First-principles data

Mg3Pt2Cu (P4/mmm) / rSCAN / volume: 15.3 Å3/atom
3R-AgGaO2, at 5 gigapascals / HSE06 / volume: 11.7 Å3/atom; vs experiment: AgGaO2 (Pna21) at ambient pressure: volume 13.59 Å³/atom (293 K, diffraction)
LiZn2ScSe4 (I-42m), at 1 gigapascals / HSE06 / volume: 24.1 Å3/atom
CGe2Pb3Si2 (Cm) / HSE06 / volume: 24.4 Å3/atom
TaWNb8 (P-1) / MACE-MPA-0 (machine-learned potential) / volume: 18.0 Å3/atom
Cd3Hg2Se5 (I-4m2) / r²SCAN / volume: 29.1 Å3/atom
Sc3GaN4 (C2/m) / PBEsol / volume: 10.8 Å3/atom
Rh3PdPt2O6 (C2/m) / PBEsol / volume: 11.7 Å3/atom
orthorhombic AgCNS (Pnnm), biaxial ε_∥ = -2%, (001) plane / MACE-MPA-0+D3(BJ) (machine-learned potential) / volume: 20.0 Å3/atom; vs experiment: unstrained AgCNS (Pnnm): volume 20.16 Å³/atom (diffraction)
InGaSTe2 (Cc) / r2SCAN+D3(BJ)-ATM / volume: 31.1 Å3/atom
SrCa4CdSe6 (C2/m), biaxial ε_∥ = -1.2%, (010) plane / r2SCAN+SOC / volume: 26.0 Å3/atom
ScS (P63/mmc) / MS-B86bl / volume: 18.3 Å3/atom; vs experiment: ScS (Fm-3m): volume 17.23 Å³/atom (diffraction)
Nb2CoRh5 (I4/mmm) / PBEsol / volume: 13.8 Å3/atom
zinc blende MgTe, uniaxial strain ∥ [001]: -2.4% / PET-OMat-S+D3(BJ) (machine-learned potential) / volume: 32.9 Å3/atom; vs experiment: unstrained MgTe (P63mc): volume 32.42 Å³/atom (diffraction)
CdZn3S3Te (Cm), uniaxial strain ∥ [100]: +1.5% / revPBE0 / volume: 24.0 Å3/atom
Nb4Ru3Mo2 (P-3m1) / r²SCAN / volume: 16.0 Å3/atom
Pb2Si (I-4m2) / PBEsol / volume: 33.3 Å3/atom
TiSi3Ge4 (Pm) / PET-OMat-S (machine-learned potential) / volume: 19.8 Å3/atom
ZnInGaTe4 (I-4) / rev-vdW-DF2 / volume: 32.8 Å3/atom
CaAg2La (Fm-3m) / PET-OMAD-S (machine-learned potential) / volume: 25.8 Å3/atom
Fe9Sn2Si (Immm) / PBEsol / volume: 12.2 Å3/atom
LaMn2AlGaC (P4mm) / SCAN+rVV10 / volume: 15.9 Å3/atom
HSbS2 (C2/m), biaxial ε_∥ = +1.6%, (010) plane / PBEsol+D3(BJ) / volume: 19.2 Å3/atom
Si (Ia-3), uniaxial strain ∥ [001]: +1.5% / PBEsol / volume: 18.1 Å3/atom; vs experiment: unstrained Si (Ia-3): volume 18.26 Å³/atom (diffraction)